Calculations on PbHfSr4O8 [P2/m, monoclinic] with DFT-r2SCAN yield a heat of formation of -2.84 eV/atom.
Calculations on AgFeO4 [I-4, tetragonal] with MACE-MPA-0 (machine-learned potential) yield a C44 of 14.70 GPa, a Poisson's ratio (Voigt–Reuss–Hill average) of 0.240, a polycrystalline longitudinal elastic wave velocity v_l of 3.505 km s⁻¹, an isotropic aggregate V_S of 2.049 km s⁻¹ and a θ_D from the mean sound velocity of 268.6 K.
With r2SCAN+rVV10, we obtain for PtNiF6 [R-3, rhombohedral] ((10-10) plane strained biaxially by -0.75%) a largest local magnetic moment (spin contribution) of 1.730 μB, a strain energy E_s of 0.436 meV per atom and an average in-plane stress (tensile positive) of -0.793 GPa.
Calculations on In3TlBr4 [Cmmm, orthorhombic] with DFT-PBEsol yield a θ_D from the mean sound velocity of 114.4 K.
With rev-vdW-DF2, we obtain for Te2As2Se [R-3m, rhombohedral] a lowest zone-centre optic mode frequency (negative when imaginary) of 52.94 1/cm.
Calculations on AlScN2 [R3m, rhombohedral] ((0001) plane strained biaxially by +1%) with DFT-PBEsol yield a cell volume per atom of 12.5 Å3/atom.
Calculations on AlInPAs [Pmm2, orthorhombic] (-0.75% uniaxial deformation along [001]) with PET-MAD-S 1.6 (machine-learned potential) (remark: without LO-TO splitting) yield a highest phonon wavenumber at q = 0 (without LO–TO splitting) of 416 1/cm.
With DFT-r2SCAN, we obtain for Ge3SiO8 [Cmmm, orthorhombic] (remark: without LO-TO splitting) a highest phonon wavenumber at q = 0 (without LO–TO splitting) of 880 1/cm.
Calculations on GaAlSb2O8 [P2, monoclinic] with rev-vdW-DF2 (remark: doubtful: it includes the strain energy of another functional's geometry) yield a heat of formation of -2.02 eV/atom.
Calculations on Cd2BeTe3 [P3m1, trigonal] (under biaxial strain of +2.4% in the (0001) plane, other dimensions fixed) with DFT-r2SCAN yield a lowest zone-centre optic mode frequency (negative when imaginary) of 22.03 1/cm, a mean clamped-ion dielectric constant of 7.338 and a long-wavelength index of refraction (isotropic average) of 2.709.
With DFT-PBEsol, we obtain for Ga5Sb3N6As2 [P3m1, trigonal] a N(E) within ~0.4 eV of E_F of 0.264 states/eV per atom.
Calculations on barium silicide [P63mc, hexagonal] with DFT-r2SCAN (remark: doubtful) yield a phonon resistivity ρ_ph perpendicular to c at T = 300 K of 61.43 μΩ cm, a c-axis ρ_e-ph at 300 K of 64.40 μΩ cm, an e-ph coupling constant of 0.166 and an electron mean free path at 300 K of 12.90 nm.
Calculations on CdTlSbCl6 [P312, trigonal] with GW (G₀W₀@PBEsol) yield a calculated minimum direct energy gap of 4.615 eV.
Calculations on La2AsSe [P4/mmm, tetragonal] with DFT-PBEsol yield a bulk modulus B_0 of 76 GPa.
With PBEsol+DMFT, we obtain for Co2CdP2 [I4/mmm, tetragonal] ((100) plane strained biaxially by -0.75%) a maximum dynamically screened moment of a d shell in the paramagnetic state of 0.193 μB, a largest instantaneous d-shell magnetic moment of 1.355 μB and a mass enhancement factor of 1.358.
With DFT (LDA), we obtain for Ni5SiAs [P4/mmm, tetragonal] (-0.5% uniaxial deformation along [001]) a N(E) within ~0.2 eV of E_F of 0.585 states/eV per atom.
With AM05, we obtain for KNaTe [F-43m, cubic] a heat of formation of -0.97 eV/atom.
Calculations on Nb2TaMo [C2/m] with DFT (LDA) yield a cell volume per atom of 16.6 Å3/atom.
With DFT-HSE06, we obtain for Ni2Mo [Immm, orthorhombic] (keeping the MoPt2 lattice) a lowest zone-centre optic mode frequency (negative when imaginary) of 91.78 1/cm.
Calculations on D1a Ni4Mo ((001) plane strained biaxially by +1.5%) with DFT-HSE06 yield a calculated bandgap energy of 0.00 eV. In experiments on unstrained Ni4Mo (I4/m), the band gap is 0 eV (metallic, no gap).
Calculations on Cu2CaAs2 [P-3m1, trigonal] with PET-OMat-S (machine-learned potential) yield a lowest zone-centre optic mode frequency (negative when imaginary) of 64.40 1/cm.
With r2SCAN+rVV10, we obtain for Rh2CuInB [P4/mmm] a cell volume per atom of 13.4 Å3/atom.
Calculations on Ga2AgLiS4 [I-42m, tetragonal] with HISS yield a calculated minimum direct energy gap of 3.182 eV.
Calculations on TlCaO6Br [P312, trigonal] with DFT-r2SCAN yield an electron effective mass of 0.46 m₀.
With LDA (VWN), we obtain for Mg2Al2S3Te2 [P-3m1] (-2.4% biaxial strain in the (0001) plane, other dimensions held) a calculated bandgap energy of 1.86 eV.
Calculations on BiZnBr [Cmcm, orthorhombic] with optPBE-vdW yield a cell volume per atom of 33.5 Å3/atom.
Calculations on ZnTi4C2P [P-6m2, hexagonal] with MACE-MPA-0 (machine-learned potential) yield a heat of formation of -0.82 eV/atom.
With r2SCAN+rVV10, we obtain for mercuric cyanamide [P21/c, monoclinic] ((010) plane strained biaxially by +3%) a lowest zone-centre optic mode frequency (negative when imaginary) of 28.52 1/cm.
With PET-MAD-S 1.6 (machine-learned potential), we obtain for In6As2PSb3 [C2/m, monoclinic] a bulk modulus B_0 of 58 GPa.
With Hartree-Fock, we obtain for Zn6HgS6Se [R3m] a calculated minimum direct energy gap of 8.025 eV.
With MS1, we obtain for Ag2POF5 [Imm2, orthorhombic] a cell volume per atom of 16.6 Å3/atom.
With MACE-MPA-0 (machine-learned potential), we obtain for CaB2GeO6 [R-3, rhombohedral] a bulk modulus B_0 of 124 GPa.